Q: What does r2SCAN+D4 give for D022 VNi3?
A: The total magnetic moment per atom is 0.00 Bohr magnetons per atom.

Q: What does optB88-vdW give for ferrous bromide (P-3m1, trigonal) (remark: in its own antiferromagnetic order)?
A: The total magnetic moment per atom is 0.00 Bohr magnetons per atom.
Experimentally, it has a saturation moment per atom of 1.416 μB (in a saturating field, 4.2 K, magnetization above the metamagnetic transition at 3.15 T).